{"compound": "V₃Ru₂", "space_group": "P4/mmm", "system": "(110) in-plane biaxial strain of +1%", "method": "r2SCAN meta-GGA", "volume per atom [Å3/atom]": 13}
{"compound": "MnGaSi", "space_group": "Pnma", "method": "HSEsol", "volume per atom [Å3/atom]": 12}
{"compound": "thortveitite (Sc₂Si₂O₇)", "observed": "volume 11.47 Å³/atom (diffraction)", "method": "DFT (PBEsol)", "volume per atom [Å3/atom]": 12}
{"compound": "URhAl", "space_group": "P6̄2m", "system": "+2.25% uniaxial strain parallel to [0001]", "observed": "unstrained URhAl (P-62m): volume 18.79 Å³/atom (diffraction)", "method": "r2SCAN meta-GGA", "volume per atom [Å3/atom]": 19}
{"compound": "Fe", "space_group": "Fm3̄m", "observed": "volume 11.58 Å³/atom (diffraction)", "method": "DFT (PBEsol)", "volume per atom [Å3/atom]": 10}
{"compound": "BaCu₃O₄", "space_group": "Cmmm", "system": "+1.5% uniaxial strain parallel to [001]", "observed": "unstrained BaCu3O4 (Cmmm): volume 14.80 Å³/atom (diffraction)", "method": "MACE-MPA-0 (machine-learned potential)", "volume per atom [Å3/atom]": 16}
{"compound": "Ti₃NbCN₃", "space_group": "Amm2", "method": "PET-OMat-S (machine-learned potential)", "volume per atom [Å3/atom]": 10}
{"compound": "CdHgZn2S4", "space_group": "P1", "method": "Stillinger-Weber (force field)", "volume per atom [Å3/atom]": 22}
{"compound": "Nb₂VAu₂", "space_group": "I4/mmm", "method": "PET-MAD-S 1.6 (machine-learned potential)", "volume per atom [Å3/atom]": 17}
{"compound": "Pt₂NiAl₃", "space_group": "P4̄m2", "method": "LAK", "volume per atom [Å3/atom]": 17}
{"compound": "Cd₂HgMg₂S₄Se", "space_group": "C2", "system": "C2 site ordering, fraction of unlike pairs = 61%", "method": "DFT (PBEsol)", "volume per atom [Å3/atom]": 20}
{"compound": "Zr₂TaMn₃", "space_group": "P4/mmm", "system": "+0.8% uniaxial strain parallel to [001]", "method": "DFT (PBEsol)", "volume per atom [Å3/atom]": 15}
{"compound": "Bi₂O₂S", "space_group": "Pnnm", "system": "at 3 gigapascals", "method": "r2SCAN meta-GGA", "remark": "doubtful: the cell's symmetry or starting geometry may have kept it from a lower structure", "volume per atom [Å3/atom]": 17}
{"compound": "Cr₅Al₂CN₂", "space_group": "R3̄m", "method": "DFT (PBEsol)", "remark": "not the ground state", "volume per atom [Å3/atom]": 10}
{"compound": "Ba₂AuAg₃Ge₄", "space_group": "P4̄m2", "system": "at 1.5 gigapascals", "method": "r2SCAN meta-GGA", "volume per atom [Å3/atom]": 23}
{"compound": "Ba₃WO₆", "space_group": "Fm3̄m", "system": "at 10 gigapascals", "method": "r2SCAN meta-GGA", "volume per atom [Å3/atom]": 16}
{"compound": "AgRh₂CoAl₄", "space_group": "R3̄m", "method": "GAM", "volume per atom [Å3/atom]": 14}
{"compound": "Y₃Zn₂Ga", "space_group": "P3̄m1", "system": "(0001) in-plane biaxial strain of +1.6%", "method": "r2SCAN+SOC", "volume per atom [Å3/atom]": 23}
{"compound": "AuSbTe", "space_group": "C2/c", "method": "r2SCAN meta-GGA", "volume per atom [Å3/atom]": 28}
{"compound": "PtCu₅Al", "space_group": "R3m", "method": "DFT (PBEsol)", "volume per atom [Å3/atom]": 13}
{"compound": "Ga₂AlN₂P", "space_group": "P3m1", "method": "r2SCAN meta-GGA", "volume per atom [Å3/atom]": 14}
{"compound": "SnPtS₄", "space_group": "P3̄m1", "method": "HSE06+D3", "volume per atom [Å3/atom]": 21}
{"compound": "TiZrO4", "space_group": "C2/m", "system": "+1.5% uniaxial strain along [001]", "method": "DFT (PBEsol)", "volume per atom [Å3/atom]": 13}
{"compound": "Pd₄Cd₃Ag₂", "space_group": "Immm", "method": "r2SCAN meta-GGA", "volume per atom [Å3/atom]": 17}
{"compound": "Zr₅Ni₂Au", "space_group": "P4̄m2", "method": "GAM", "volume per atom [Å3/atom]": 19}
{"compound": "MoMnAs", "space_group": "P4/nmm", "system": "-1.5% uniaxial strain parallel to [100]", "method": "DFT (PBEsol)", "volume per atom [Å3/atom]": 15}
{"compound": "Al₂TeSe", "space_group": "P3m1", "method": "PET-OMat-S+D3(BJ) (machine-learned potential)", "volume per atom [Å3/atom]": 27}
{"compound": "Ba₄AgAuO₆", "space_group": "Cmcm", "system": "at 20 gigapascals", "observed": "Ba4AgAuO6 (Cmcm) at ambient pressure: volume 18.22 Å³/atom (diffraction)", "method": "DFT (PBEsol)", "volume per atom [Å3/atom]": 15}
{"compound": "Mn3Sn2", "space_group": "Pnma", "method": "HSE12", "remark": "doubtful", "volume per atom [Å3/atom]": 21}
{"compound": "K₅AgAs₂", "space_group": "R3̄m", "method": "r2SCAN meta-GGA", "volume per atom [Å3/atom]": 32}
{"compound": "LaGa₂", "space_group": "P6/mmm", "observed": "volume 23.72 Å³/atom (293 K, diffraction)", "method": "SG4", "volume per atom [Å3/atom]": 23}
{"compound": "B2 CuZr", "system": "+4.5% uniaxial strain parallel to [111]", "method": "r2SCAN meta-GGA", "volume per atom [Å3/atom]": 17}